Computed values

Formula, Space group, Functional, V/N [Å³ per atom], experiment
GeSb2Se4, R3m, rev-vdW-DF2, 26.0, -
monoclinic Zn3Mg3S2Se3Te, Pm, MACE-MPA-0 (machine-learned potential), 25.2, -
Cs12BiSb3, Pm-3m, DFT-PBE, 51.8, -
rock-salt vanadium carbide, -, DFT (r2SCAN), 8.9, volume = 9.14 Å³/atom (diffraction)